Simulation summary

Compound & Space group & Case & Theory & Remark & Result & observed \\
\hline
Lu$_{3}$Si$_{2}$N$_{3}$O$_{4}$ & I-4m2, tetragonal & - & MACE-MPA-0 (machine-learned potential) & - & B$_{0}$ 230 GPa & - \\
ZrCoZnIn & F-43m & - & SevenNet-l3i5 (machine-learned potential) & - & E$_{form}$ -0.24 eV atom⁻¹ & - \\
Al-Sn-Cu compound AlSn$_{3}$Cu$_{2}$ & Fmm2, orthorhombic & - & PBEsol+D3 & - & D(E) averaged from about 0.2 eV below to about 0.2 eV above E$_{F}$ 0.375 states/eV per atom & - \\
LiTiZnGa & Pmmm & - & AM05 & - & calculated band gap 0.00 eV & - \\
Ta-Ni compound TaNi & P4/nmm, tetragonal & - & PBEsol+DMFT & - & largest local d moment surviving at long times in the paramagnet 0.044 μB; max. d-shell μ$_{inst}$ 1.041 μB; quasiparticle mass renormalisation 1.105 & - \\
SrO2 & Cmcm & - & r2SCAN+D4 & - & volume per atom 17.2 A^3/atom & SrO2 (I4/mmm): volume = 13.76 Å³/atom (diffraction) \\
LaHfPt2Ge2 & P-3m1 & - & PBEsol & - & volume per atom 19.5 A^3/atom & - \\
Ba-Mn-Bi compound BaMn$_{2}$Bi$_{2}$ & I4/mmm, tetragonal & at 0.5 GPa & r2SCAN & - & volume per atom 29.6 A^3/atom & - \\
Al$_{2}$In$_{2}$NP$_{3}$ & Amm2, orthorhombic & on the lattice of In2Al2NAs3 & HSE06 & - & lowest q = 0 optical phonon frequency ν$_{opt}$ (minus sign if imaginary) 51.45 cm-1 & - \\
hafnium zirconium vanadium nitride Hf$_{2}$ZrVN$_{4}$ & Pmmm, orthorhombic & on the lattice of Hf2ZrTiN4 & r2SCAN & - & D(E) averaged from about 0.2 eV below to about 0.2 eV above E$_{F}$ 0.281 states/eV per atom; spin polarization ratio near the Fermi energy -1.03 %; largest atomic spin magnetic moment 1.948 μB & - \\
YCoIn5 & P4/mmm & - & PBEsol & - & D(E) averaged from about 0.2 eV below to about 0.2 eV above E$_{F}$ 0.352 states/eV per atom & - \\
Ag-Ni-Cu-Sn compound Ag$_{3}$NiCu$_{2}$Sn$_{2}$ & Amm2, orthorhombic & - & PBEsol & without LO-TO splitting & top zone-centre optical mode 195 cm-1 & - \\
Ga$_{2}$Cu$_{2}$S$_{3}$Te & P3m1, trigonal & - & r2SCAN+D3(BJ) & - & volume per atom 20.7 A^3/atom & - \\
InAl$_{2}$Se$_{2}$S$_{2}$ & Cm, monoclinic & - & PET-OMat-S (machine-learned potential) & - & volume per atom 21.1 A^3/atom & - \\
Mg$_{4}$TeSe$_{3}$ & Pm-3m, cubic & +2% biaxial strain in the (111) plane, other dimensions held & HSE06 & - & lowest q = 0 optical phonon frequency ν$_{opt}$ (minus sign if imaginary) 52.72 cm-1 & - \\
GeTe$_{2}$ & Fdd2, orthorhombic & - & r2SCAN & - & lattice constant a 13.56 Å; lattice parameter b 25.96 Å; cell length c 7.822 Å; mass per unit volume 4.746 g cm⁻³; mean nearest-neighbour (NN) spacing 2.595 Å & - \\